First-principles data

DFT (PBEsol) run on Sc3In3GaN7 in Cm, neutral indium vacancy (site 1 of 3), 42-atom cell, chemical potentials of the pure elements finished: formation energy = 4.19 eV
DFT-LDA run on Sn2CGe in R3m, (11-20) surface, film thickness 3.9 Å finished: electron affinity = 4.17 eV
r2SCAN meta-GGA run on Hf2CN in P-3m1, neutral antisite nitrogen on the carbon sublattice, 36-atom simulation cell finished: mean outward shift of the defect site's first shell of neighbours = 0.007 Å, largest shift of a host atom = 0.036 Å
DFT (PBEsol) run on MoGe in P213, (001) surface, film thickness 9.9 Å finished: mean distance to the nearest neighbour = 2.517 Å, distance between the film's outermost nuclei = 8.538 Å, shortest distance between two atoms = 2.489 Å
DFT (PBEsol) run on LaYS3 in P3m1, (11-20) surface, film thickness 9.0 Å finished: mean distance to the nearest neighbour = 2.663 Å, distance between the film's outermost nuclei = 7.457 Å, shortest distance between two atoms = 2.586 Å
DFT (PBEsol) run on LuY in R-3m, (10-10) surface, film thickness 5.0 Å finished: density of states within about 0.2 eV of the Fermi level = 2.583 states/eV per atom
r2SCAN meta-GGA run on Sb3GaSe4Te2, neutral antimony vacancy (site 1 of 3) in a sheet, 20-atom simulation cell (remark: doubtful) finished: work function = 5.36 eV
SevenNet-l3i5 (machine-learned potential) run on Ni4Mn3Al in Im-3m finished: formation energy = -0.23 eV per atom
MS2 run on Li4PH in I41/a, (001) surface, film thickness 15.1 Å finished: electron affinity = 1.83 eV
r2SCAN meta-GGA run on Si in C2/m finished: lattice constant a = 13.85 Å, lattice constant b = 3.847 Å, lattice constant c = 6.339 Å
DFT (PBEsol) run on PdCoO2 delafossite finished: lattice constant a = 2.813 Å, lattice constant c = 17.63 Å [expt.: a = 2.83, c = 17.745 Å (3R delafossite, powder X-ray diffraction)]
DFT (PBE) run on C15 CaIr2 in Fd-3m, neutral B interstitial, 24-atom cell finished: density of states within about 0.4 eV of the Fermi level = 0.742 states/eV per atom